Simulation summary

LuRh3B in Pm-3m, (110) surface, ending in 2 Rh over LuRhB by DFT (r2SCAN) => work function 4.2 eV
titanium ruthenium germanide TiRuGe in Ima2, no. 46, (110) surface plane, top layer half a plane of Ru, then Ti by DFT (r2SCAN) => work function 4.1 eV
face-centered cubic Au, (110) surface plane, top layer half a plane of Au, then Au by DFT (r2SCAN) => work function 5.0 eV [measured: work function = 5.2 eV (fcc, single crystal, (110) face)]
TiRhIrZn intermetallic in F4̄3m, no. 216, (111) surface plane, top layer half a plane of Rh, then Zn by DFT (r2SCAN) => work function 4.7 eV
Hg5TeSe4 in P3m1, (10-11) surface, ending in Se over Hg, Se and Hg by r²SCAN+rVV10 => work function 4.6 eV
ZrTi7N8 in Fm-3m, (100) surface, ending in Ti4N4 over ZrTi3N4 by DFT (r2SCAN) => work function 2.8 eV
neodymium osmium silicide NdOs₂Si₂ in I4/mmm, no. 139, (001) surface plane, top layer Nd, then Si by DFT (r2SCAN) => work function 2.3 eV
Ni₇Ir intermetallic in Fm3̄m, no. 225, (100) surface plane, top layer Ni₃Ir, then 4 Ni by DFT (r2SCAN) => work function 5.1 eV
holmium nickel boride HoNiB₄ in I4/mmm, no. 139, (110) surface plane, top layer B, then Ho by DFT (r2SCAN) => work function 3.6 eV
TmBe13 in Fm-3c, (111) surface, ending in 3 Be over Tm by DFT (r2SCAN) => work function 4.4 eV
As1 Te1 Ti1 in Immm, no. 71, (011) surface plane, top layer Te, then As by DFT (r2SCAN) => work function 5.0 eV
SrCaZnIn intermetallic in F4̄3m, no. 216, (100) surface plane, top layer SrCa, then ZnIn by DFT (r2SCAN) => work function 2.9 eV
barium platinum silicide BaPtSi₃ in I4mm, no. 107, (101) surface plane, top layer Ba, then Si by DFT (r2SCAN) => work function 1.7 eV
LaNi₂Rh₃ intermetallic in P6/mmm, no. 191, (101̄1) surface plane, top layer half a plane of Rh, then Ni by DFT (r2SCAN) => work function 4.1 eV
La2PtCu in Pmc21, (001) surface, ending in La over Pt by DFT (r2SCAN) => work function 2.3 eV
hafnium telluride Hf₂Te in C2/m, no. 12, (100) surface plane, top layer Hf₂Te, then Te by DFT (r2SCAN) => work function 4.0 eV
westerveldite (FeAs), (100) surface plane, top layer As, then As by DFT (r2SCAN) => work function 5.1 eV
Y7Ru2Te2 in Imm2, (011) surface, ending in Y over Y and Te by DFT (r2SCAN) => work function 2.9 eV
barium zinc arsenide Ba₃Zn₂As₄ in C2/m, no. 12, (112̄) surface plane, top layer Zn, then As by r²SCAN+rVV10 => work function 3.6 eV
Ta₄Mn₃Fe intermetallic in Pmmm, no. 47, (011) surface plane, top layer TaMn, then TaMn and TaFe by DFT (r2SCAN) => work function 3.9 eV
platinum silicide Pt₄Si in P4/nmm, no. 129, (001) surface plane, top layer half a plane of Si, then 2 Pt by DFT (r2SCAN) => work function 5.1 eV
Y₂In intermetallic in P6₃/mmc, no. 194, (0001) surface plane, top layer Y, then Y₂In₂ by DFT (r2SCAN) => work function 2.8 eV
bcc Al, (100) surface plane, top layer Al, then Al by DFT (r2SCAN) => work function 4.2 eV [measured: Al (Fm-3m): work function = 4.2 eV (single crystal, (100) face, photoelectric)]
S4 Sc5 Se1 in Immm, no. 71, (011) surface plane, top layer Se, then Sc by DFT (r2SCAN) => work function 3.8 eV
yttrium gallium antimonide Y₁₀Ga₃Sb₃ in P6̄2m, no. 189, (101̄0) surface plane, top layer GaSb, then 2 Y by DFT (r2SCAN) => work function 4.0 eV
YRh4Si2 in Pnma, (100) surface, ending in Rh over Y by DFT (r2SCAN) => work function 3.5 eV
SmCu₄Ag intermetallic in F4̄3m, no. 216, (110) surface plane, top layer half a plane of Cu, then SmCu₂Ag by DFT (r2SCAN) => work function 3.8 eV
barium scandium oxide Ba₂ScO₄ in I4/mmm, no. 139, (001) surface plane, top layer O, then Ba by DFT (r2SCAN) => work function 4.1 eV
HoAu₃Al₇ intermetallic in R3̄c, no. 167, (101̄1) surface plane, top layer Al, then Al and AuAl by DFT (r2SCAN) => work function 4.4 eV
barium osmium oxide BaOsO₃ in Pm3̄m, no. 221, (100) surface plane, top layer OsO₂, then BaO by DFT (r2SCAN) => work function 6.0 eV
Ca3Zn2Al4 in C2/m, (100) surface, ending in Zn over Al by DFT (r2SCAN) => work function 3.7 eV
As1 Cu1 Ge1 S1 in R3m, no. 160, (101̄1) surface plane, top layer half a plane of S, then Cu by DFT (r2SCAN) => work function 5.5 eV